Simulation summary

Q: What does r2SCAN give for LuSc3Al8 (R3m)?
A: The bulk modulus K is 94 GPa.

Q: What does r2SCAN+U give for PdWO4 (#2)?
A: The cell volume per atom is 12.6 A^3/atom.

Task: estimate the r2SCAN+rVV10 result for Ba4Sr12LaAsS16 (#2).
Answer: total magnetic moment per atom 0.00 Bohr magnetons per atom

Q: What does r2SCAN give for Mo13As2 (#139)?
A: The average surface energy γ_avg of the Wulff particle is 0.48 J m⁻², the percentage of total facet area from the dominant form in the equilibrium morphology is 86 %, the flatness of the equilibrium crystal habit is 12.43 and the equilibrium crystal shape (ECS) elongation is 1.

Q: What does r2SCAN+U give for a neutral O vacancy in Na3Al2V3O12 (Ia-3d) (O-rich)?
A: The energy of formation is 5.18 eV.

Q: What does r2SCAN give for KSi8As3 (001) (#11) (remark: on (001), O next to K, H to As)?
A: The kinetic barrier to dissociation of surface-bound H2O with the r2SCAN meta-GGA is 0.74 eV and the r2SCAN TS energy for H2O dissociation relative to the gas-phase molecule and clean surface is -0.07 eV.

Task: estimate the r2SCAN+rVV10 result for Mo2Te3 (001) (#12).
Answer: work function Φ 4.31 eV

Task: estimate the r2SCAN result for CsCa3Pt (#14).
Answer: cell volume per atom 48.6 A^3/atom

Q: What does HSE06 give for AgTa2F12 (#2)?
A: The calculated Eg is 3.24 eV.

Task: estimate the r2SCAN+rVV10 result for BaPr2Lu2O7 (#36).
Answer: cell volume per atom 15.6 A^3/atom

Task: estimate the r2SCAN result for Lu5Ir4Ge10 (310) (#127).
Answer: surface formation energy 1.40 J m⁻²

Task: estimate the PBEsol result for YbNi4Si (Cmmm).
Answer: rigidity modulus 80 GPa and elastic modulus 207 GPa

Q: What does DD-r2SCANH with spin-orbit coupling give for Na6Sr4TaSbO12 (#22)?
A: The calculated Eg is 6.30 eV.

Task: estimate the r2SCAN result for Mn2SnO6 (310) (#60).
Answer: ionization potential 7.11 eV

Q: What does r2SCAN give for omega-Zr (P6/mmm)?
A: The cell volume per atom is 23.1 A^3/atom.
Measurements on Zr (Im-3m) find a volume of 23.72 Å³/atom (diffraction).

Q: What does r2SCAN give for SrCu3Al2 (#62)?
A: The rigidity modulus is 41 GPa and the elastic modulus is 104 GPa.